DD-RSH-CAM with spin-orbit coupling predicts that tetragonal BeGa2Si2O8 [I41/acd] has a computed electronic band gap of 8.3 eV.
DFT-HSE06 gives orthorhombic Ac3BSe6 [Cmc21] a computed E_g^dir of 2.56 eV and a computed band gap in the presence of spin-orbit coupling of 2.46 eV.
DFT-r2SCAN predicts that Ce2Y [P6/mmm] has a net magnetization of 1.0 μB per atom.
DFT-r2SCAN predicts that tetragonal SrCa3Cu4N4 [P-4m2] has a r2SCAN-calculated ε_inf of 10.54.
DFT-r2SCAN gives monoclinic Tc3P [C2/m] a formation energy from the elements of -0.3 eV per atom.
DFT-PBEsol predicts that cubic Zr13Nb3N16 [Pm-3m] has a computed electronic band gap of 0.0 eV.
RPBE predicts that the (112) facet of D022 TaPt3 has a ΔE_CO* (RPBE) of -1.14 eV.
DFT-r2SCAN gives orthorhombic V3Rh2B4 [Immm] a bulk modulus B of 263 GPa.
DFT-r2SCAN gives H_i in monoclinic Ni7Pt5 [P2] a binding energy of a single interstitial H atom of -0.33 eV, a V(host + one H atom) − V(host) of 2.0 Å3, a change in total cell magnetisation on addition of one hydrogen atom of -0.67 μ_B and a loss of net moment upon insertion of a single hydrogen atom of 0.67 μ_B.
DFT-r2SCAN predicts that BeAl2O4 [Pnma] has a bulk modulus B of 236 GPa. Experimentally, BeAl2O4 (Pnma) has a bulk modulus of 242 GPa (high-pressure X-ray diffraction).
DFT-r2SCAN predicts that P_S in triclinic Li5Ba6Cu5MgGe4Si2S24 [P1] has a RT width of the acceptor PL band of 0.33 eV.
DFT-r2SCAN predicts that the (100) surface of K2Mo3Te4 [Pm-3m] has an E_surf of 0.2 J m⁻².
DFT-HSE06 predicts that orthorhombic Zn3(OH)2S2 [Fdd2] has a computed E_g^dir of 2.86 eV.
DFT-r2SCAN gives the (10-12) facet of trigonal LaAlWO6 [P-31c] an ionization energy of 6.7 eV.
DFT-r2SCAN predicts that the (210) surface of Zr2Ag2Al [P4/mbm] has an E_surf of 1.5 J m⁻².
r2SCAN+rVV10 gives the (001) facet of triclinic K3SbO [P-1] an E_surf of 0.2 J m⁻².
r2SCAN+rVV10 gives the (211) facet of cubic Cu3TiTe4 [P-43m] an E_surf of 0.7 J m⁻².
DFT-r2SCAN gives neutral V_Cu in rhombohedral Na3Cu3P2 [R-3m] (Cu-rich) a formation enthalpy of 1.2 eV.
r2SCAN+U gives monoclinic IrVO4 [P21] a highest magnetic moment on any atom of 0.72 μ_B, a saturation magnetization of 0.00 T and a magnitude of the spin polarisation P at the Fermi energy of 59 %.
r2SCAN+rVV10 gives the (11-1) facet of monoclinic ordered Zr0.5Ti0.5O2 [P2/c] an ionization energy of 7.5 eV.
DFT-r2SCAN predicts that rhombohedral vanadium(III) oxide has a G-modulus of 92 GPa and a Young's modulus of 239 GPa. Measurements on it find a shear modulus of 81.2 GPa (α-Al2O3 type (trigonal), single crystal, 298 K, Hill average, ultrasonic pulse).
DFT-r2SCAN gives tetragonal Fe2GaB2 [I41/amd] an energy above the convex hull of competing phases of 77 meV/atom.
DFT-HSE06 gives rhombohedral Sn5V6O24 [R3] a computed E_g^dir of 4.02 eV and a computed band gap in the presence of spin-orbit coupling of 3.93 eV.
r2SCAN+U gives neutral V_O in rhombohedral Rb2CoTe3O12 [R-3m] (O-rich) a formation enthalpy of 1.2 eV.
DFT-r2SCAN predicts that cubic ordered Ga0.5Al1.5O3 [Ia-3] has a G-modulus of 127 GPa and a Young's modulus of 323 GPa.
r2SCAN+rVV10 predicts that the (320) facet of orthorhombic ordered In0.5Al0.5N [Pna21] has an E_surf of 2.1 J m⁻².
DFT-r2SCAN predicts that rhombohedral aluminium fluoride [R-3] has a volume of 12 Å^3/atom. Experimentally, AlF3 (R-3c) has a volume of 10.92 Å³/atom (diffraction).
revTPSS gives tetragonal Mg2Ir [I4/mmm] a formation energy from the elements of -0.2 eV per atom.
PBE0 gives monoclinic Rb2HfO2(O2) [C2/c] a net magnetization of 0.0 μB per atom.
an optimally tuned hybrid (PBE-based) gives tetragonal ZnAl6As4Se4 [I-42m] a tuned SR EXX fraction of 37.3 % and a second central moment of the Wannier function used in the tuning procedure of 2.39 Å².
DFT-HSE06 predicts that monoclinic ordered Hg0.25Zn0.75P2 [Pc] has a computed electronic band gap of 1.4 eV.
r2SCAN+rVV10 predicts that In23MoSe30S6 [Cm] has a highest magnetic moment on any atom of 1.90 μ_B, a saturation magnetization of 0.00 T and an E(lowest non-FM order) − E(FM) of -2 meV per magnetic atom.